DFT results

With PBEsol, we obtain for La2Cl3I3 (P-6, No. 174) a total (electronic + ionic) dielectric constant of 10.6.
Calculations on SbInO3 (Pna21, No. 33) with r2SCAN+D3(BJ)-ATM yield a total (electronic + ionic) dielectric constant of 23.6.
Calculations on Mg2SnSiN4 (I-42m) with PBEsol yield a total (electronic + ionic) dielectric constant of 9.6.
With r2SCAN+D3(BJ)-ATM, we obtain for CaInO6I (P312, No. 149) a total (electronic + ionic) dielectric constant of 9.1.
Experimentally, Sb2O5 (phase not stated) has a static permittivity of 20 (anodic passive film on the metal). Calculations on antimony pentoxide (Fdd2, No. 43) with PBEsol yield a total (electronic + ionic) dielectric constant of 10.1.
Calculations on CdZnSc4O8 (F-43m, No. 216) with PBEsol yield a total (electronic + ionic) dielectric constant of 16.9.
With PBEsol, we obtain for K2NaAs (F-43m, No. 216) (remark: doubtful) a total (electronic + ionic) dielectric constant of 18.9.
With PBEsol, we obtain for Ba5Sb2P2 (Cc, No. 9) (remark: doubtful) a total (electronic + ionic) dielectric constant of 24.1.
With r2SCAN, we obtain for barium aluminum niobate (Fm-3m, No. 225) (P = 1.5 GPa) a total (electronic + ionic) dielectric constant of 26.2.
With PBEsol, we obtain for Sr5S4Se (C2/m, No. 12) a total (electronic + ionic) dielectric constant of 11.6.
Measurements on unstrained MgAl2O4 (Fd-3m) find a static permittivity of 7.99 (microwave measurement). Calculations on magnesium aluminate (Cmcm, No. 63) (uniaxial strain ε = +1.5% along [100]) with PBEsol yield a total (electronic + ionic) dielectric constant of 16.0.
With PBEsol, we obtain for Cu2Al2S3Te (C2, No. 5) (remark: doubtful) a total (electronic + ionic) dielectric constant of 10.0.